r²SCAN shifted to the HSE06 gap gives NdO3Sc in Pnma, no. 62 a refractive index at 589 nm (along a) of 2.08, a refractive index at 589 nm (along b) of 2.04 and a refractive index at 589 nm (along c) of 2.09. In experiments on NdO3Sc (Pnma), the refractive index is 2.15 (film, ellipsometry at 400 nm).
r²SCAN+rVV10 shifted to the HSE06 gap predicts that Br2HPr in R3m, no. 160 has a refractive index at 589 nm (across c) of 2.17 and a refractive index at 589 nm (along c) of 2.06.
r²SCAN shifted to the HSE06 gap predicts that CCaO3-IIIb has a refractive index at 589 nm (at 58° from a) of 1.54, a refractive index at 589 nm (at 38° from c) of 1.70 and a refractive index at 589 nm (at 32° from a) of 1.73.
r²SCAN+rVV10 shifted to the HSE06 gap gives BrClSSn2 in P2/c, no. 13 a refractive index at 589 nm (along b) of 2.80, a refractive index at 589 nm (at 6° from c) of 2.86 and a refractive index at 589 nm (nearly perpendicular to the bc plane) of 3.20.
r²SCAN+U shifted to the HSE06 gap predicts that CoF6LiTl in P42nm, no. 102 has a refractive index at 589 nm (across c) of 1.62 and a refractive index at 589 nm (along c) of 1.68.
r²SCAN+rVV10 shifted to the HSE06 gap predicts that AgBr6KY in C2, no. 5 has a refractive index at 589 nm (along b) of 1.72, a refractive index at 589 nm (at 16° from a) of 1.71 and a refractive index at 589 nm (at 21° from c) of 2.07.
r²SCAN+U shifted to the HSE06 gap gives F6KMoNa in P-31c, no. 163 a refractive index at 589 nm (across c) of 1.47 and a refractive index at 589 nm (along c) of 1.46.
r²SCAN+rVV10 shifted to the HSE06 gap predicts that NiGeS3 in C2/m has a refractive index at 589 nm (at 6° from a) of 2.59, a refractive index at 589 nm (nearly perpendicular to the ab plane) of 2.77 and a refractive index at 589 nm (along b) of 2.95.
r²SCAN+U shifted to the HSE06 gap gives AsCrO4 in I41md, no. 109 a refractive index at 589 nm (across c) of 2.14 and a refractive index at 589 nm (along c) of 2.32.
r²SCAN shifted to the HSE06 gap predicts that Ag3Cl2F6Nb in C2/m, no. 12 has a refractive index at 589 nm (at 28° from c) of 1.73, a refractive index at 589 nm (along b) of 1.81 and a refractive index at 589 nm (at 30° from a) of 1.84.
r²SCAN+rVV10 shifted to the HSE06 gap predicts that CuHPO3·2H2O in P21/c has a refractive index at 589 nm (at 42° from a) of 1.61, a refractive index at 589 nm (along b) of 1.63 and a refractive index at 589 nm (at 21° from c) of 1.68.
r²SCAN+rVV10 shifted to the HSE06 gap predicts that C11H14N3O5P in P-1 has a refractive index at 589 nm (at 25° from b) of 1.56, a refractive index at 589 nm (at 20° from a) of 1.69 and a refractive index at 589 nm (at 7° from c) of 1.85.
r²SCAN+rVV10 shifted to the HSE06 gap gives Cs2GdYTe4 in P-3m1 a refractive index at 589 nm (across c) of 2.86 and a refractive index at 589 nm (along c) of 2.64.
r²SCAN+rVV10 shifted to the HSE06 gap predicts that CH5B9Br5Cs in P4/nmm, no. 129 has a refractive index at 589 nm (across c) of 1.84 and a refractive index at 589 nm (along c) of 1.85.
r²SCAN+rVV10 shifted to the HSE06 gap gives CaCl3Na in R-3, no. 148 a refractive index at 589 nm (across c) of 1.65 and a refractive index at 589 nm (along c) of 1.64.
r²SCAN shifted to the HSE06 gap gives BaPd2S3 in P41212, no. 92 a refractive index at 589 nm (across c) of 2.90 and a refractive index at 589 nm (along c) of 3.64.